Calculated properties

Calculations on a 2D slab of SnSSe (space group P3m1) (2-layer) with r²SCAN+D3(BJ) yield a calculated direct gap Eg,dir of 1.465 eV.
Calculations on the YAl2N3(100) surface (space group P21/m) (11.1 Å thick) with HSE06@PBE yield a calculated direct gap Eg,dir of 0.754 eV.
Calculations on In2GaSe3 (space group Cm) with HSE06@PBE yield a calculated direct gap Eg,dir of 0.953 eV.
With DFT-LDA, we obtain for a (11-20)-oriented slab of ordered Cd0.5Zn0.5O (~8 Å thick, indexed on the ordered crystal's axes, outermost Cd replaced by Sn) a calculated direct gap Eg,dir of 1.410 eV.
Calculations on the (11-20) surface of SrZrO2 (space group R3m) (7.3 Å film) with WC (remark: doubtful: the gap is so narrow that the bands may be crossed or inverted) yield a calculated direct gap Eg,dir of 0.172 eV.
Calculations on a (010)-oriented surface of diaspore (HAlO2) (7.1 Å thick) with PBE0@PBE yield a calculated direct gap Eg,dir of 6.450 eV.
Calculations on the orthorhombic PdS2(010) surface (8.4 Å thick) with r²SCAN+rVV10 (remark: doubtful: the gap is so narrow that the bands may be crossed or inverted) yield a calculated direct gap Eg,dir of 0.537 eV.
With HSE06 hybrid DFT, we obtain for a sheet of rhombohedral Bi2Se3 (space group R-3m) (2 layers) a calculated direct gap Eg,dir of 0.941 eV. Experiment gives Bi2Se3 (tetradymite-type layered, R-3m) an optical gap of 0.82 eV (few layers, film, 2 layers, optical absorption).
Calculations on the ordered In0.2Ga0.8As(11-20) surface (space group R3m) (4.1 Å thick) with r2SCAN meta-GGA yield a calculated direct gap Eg,dir of 2.028 eV. Experiment gives In0.2Ga0.8As (alloy, F-43m) a band gap of 1.13 eV (film, 300 K, direct, epitaxial single crystal on (100) GaAs, n = 1e17 to 1e18 cm-3, electroreflectance).
Calculations on the MgRuN2(11-20) surface (space group R3m) (9.8 Å thick) with BLYP (remark: doubtful: the gap is so narrow that the bands may be crossed or inverted) yield a calculated direct gap Eg,dir of 0.177 eV.
With DFT (PBE), we obtain for a (0001)-oriented slab of CaMg2Sb2 (~8 Å thick, outermost Mg replaced by Zn) a calculated direct gap Eg,dir of 0.323 eV.
With r2SCAN meta-GGA, we obtain for the Au2S3(010) surface (space group Fdd2) (10.6 Å thick) a calculated direct gap Eg,dir of 0.490 eV.
Calculations on the (11-20) surface of ScInO3 (space group R-3) (10.7 Å film) with HSE06 hybrid DFT yield a calculated direct gap Eg,dir of 3.958 eV.
Calculations on the zinc-blende Si0.5Ge0.5(110) surface (7.9 Å slab, dangling bonds saturated with H) with HSE06@PBE yield a calculated direct gap Eg,dir of 1.845 eV.
Calculations on the GeSi2N4(010) surface (space group P21/m) (5.9 Å thick) with PBE+D3 yield a calculated direct gap Eg,dir of 1.610 eV.
With r²SCAN+rVV10, we obtain for the PbSnTe2(010) surface (space group C2/m) (4.6 Å thick) a calculated direct gap Eg,dir of 1.109 eV.